compound; space group; system; theory; remark; calculated minimum direct band gap [eV]; experiment
InSbSe2Te; R3m; biaxially strained by -2% in the (0001) plane; HSE06@PBE; doubtful: the step to a band edge, which was taken from another method's bands, may not hold here; 0.469; -
tetragonal GeO2; -; biaxially strained by -2% in the (001) plane; HSE06@PBE; -; 3.169; unstrained GeO2 (rutile, P42/mnm): band gap 4.68 eV (10 K, optical absorption)
GaAlBN3; P3m1; at 8 GPa; GW (G₀W₀@PBEsol); -; 4.874; -
PtZrSi; F-43m; biaxially strained by -0.5% in the (001) plane; HSE03; -; 2.281; -
ordered ScIn0.5Al0.5O3; R3; -; PW91; -; 3.644; -
zinc-blende GaAs; -; biaxially strained by +1% in the (110) plane; PBE; -; 0.307; unstrained GaAs (zincblende, F-43m): band gap 1.43 eV
Ga3PAs2; P3m1; -; HSE06; -; 1.186; -
ordered Sc0.8Al0.1In0.1N; R-3m; P = 3 GPa; LDA; -; 1.037; -
InOH; Fddd; -; HSE06; -; 3.423; -
SnHfCa2O6; I4/m; at the lattice parameters of Sr2HfSnO6; PBE; -; 3.487; -
Ga2HfZrP4F2; Imm2; at 2 GPa; PBE0; -; 1.078; -
ordered Mg0.5Zn0.5O; R3m; (0001)-plane biaxial strain: -4.5%, cell clamped out of plane; HSE06@PBE; -; 3.600; Mg0.5Zn0.5O (alloy, P63mc): band gap 4.5 eV (film)
Zr3TiO8; P-4m2; at 7.5 GPa; PBEsol; -; 2.413; -
SrCsCl3; Cmcm; (100)-plane biaxial strain: +1.5%, cell clamped out of plane; HSE06@PBE; -; 6.688; -
C-type La2O3; -; biaxially strained by +2.4% in the (111) plane; r2SCAN; -; 3.993; La2O3 (C-form, Ia-3): optical gap 5.6 eV (film, onset of strong absorption, UV absorption edge)
PtSn3Se8; C2/m; biaxially strained by +1% in the (001) plane; HSE06@PBE; -; 1.357; -